{"compound": "tetragonal LaPO₄", "space_group": "I4₁/a", "method": "DFT (PBEsol)", "bulk modulus [GPa]": 148, "experimental value": "LaPO4 (P21/c): bulk modulus = 125 GPa (single crystal, high-pressure single-crystal X-ray diffraction)"}
{"compound": "MoTiSiGe3", "space_group": "C2", "method": "DFT (PBEsol)", "bulk modulus [GPa]": 155}
{"compound": "tetragonal Ag₂ScGe", "space_group": "P4/mmm", "method": "DFT (PBEsol)", "bulk modulus [GPa]": 100}
{"compound": "trigonal V₄In₂CO", "space_group": "P3̄m1", "method": "DFT (PBEsol)", "bulk modulus [GPa]": 151}
{"compound": "rhombohedral In₅Al₂P₄As₃", "space_group": "R3m", "method": "DFT (PBEsol)", "bulk modulus [GPa]": 66}
{"compound": "rhombohedral CaCdO₂", "space_group": "R3̄m", "method": "r2SCAN meta-GGA", "bulk modulus [GPa]": 131}
{"compound": "NaBa2AgBr6", "space_group": "R3", "method": "DFT (PBEsol)", "bulk modulus [GPa]": 18}
{"compound": "trigonal ScGe₂SbSe₅", "space_group": "P3m1", "method": "rVV10", "bulk modulus [GPa]": 34}
{"compound": "ZrPdCuSn", "space_group": "F-43m", "method": "HSE06 hybrid DFT", "bulk modulus [GPa]": 141}
{"compound": "CdAsP", "space_group": "I212121", "method": "r2SCAN meta-GGA", "bulk modulus [GPa]": 48}
{"compound": "monoclinic NbVO₅", "space_group": "P2₁/m", "method": "CHGNet 0.3.0+D3(BJ) (machine-learned potential)", "bulk modulus [GPa]": 62}
{"compound": "trigonal Ta₂NbV₂N₅", "space_group": "P3m1", "method": "DFT (PBEsol)", "bulk modulus [GPa]": 348}
{"compound": "hexagonal TaVCN", "space_group": "P6₃mc", "method": "MACE-MPA-0 (machine-learned potential)", "bulk modulus [GPa]": 275}
{"compound": "monoclinic ordered WAl₀.₅Ga₀.₅S₄", "space_group": "Cm", "method": "SevenNet-0 (machine-learned potential)", "bulk modulus [GPa]": 69}
{"compound": "MgPdNiIn", "space_group": "F-43m", "method": "DFT (PBEsol)", "bulk modulus [GPa]": 123}
{"compound": "BC8 Si", "system": "P = 2 GPa", "method": "PET-OMAD-S (machine-learned potential)", "bulk modulus [GPa]": 94, "experimental value": "Si (Si-III (bc8), Ia-3): bulk modulus = 117 GPa (pressure derivative fixed at 5, compression)"}
{"compound": "tetragonal Ga₄BAs₅", "space_group": "I4̄", "method": "PET-MAD-S 1.6 (machine-learned potential)", "bulk modulus [GPa]": 74}
{"compound": "hexagonal CaMgGe", "space_group": "P6₃/mmc", "method": "HSE06 hybrid DFT", "bulk modulus [GPa]": 43}
{"compound": "tetragonal CaAgGaAl₂", "space_group": "I4mm", "method": "DFT (PBEsol)", "bulk modulus [GPa]": 72}
{"compound": "TiVGe2Si2", "space_group": "F222", "method": "DFT (PBEsol)", "bulk modulus [GPa]": 152}
{"compound": "tetragonal BNbO₄", "space_group": "I4̄", "method": "LDA+U", "bulk modulus [GPa]": 141}
{"compound": "hexagonal MoNi₃", "space_group": "P6₃/mmc", "method": "DFT (PBEsol)", "bulk modulus [GPa]": 255}
{"compound": "monoclinic ordered K₀.₅Na₀.₅InI₂", "space_group": "P2/m", "method": "PET-OMAD-S (machine-learned potential)", "bulk modulus [GPa]": 15}
{"compound": "cubic Ge₃P₄", "space_group": "P4̄3m", "method": "PET-OMAD-S (machine-learned potential)", "bulk modulus [GPa]": 63}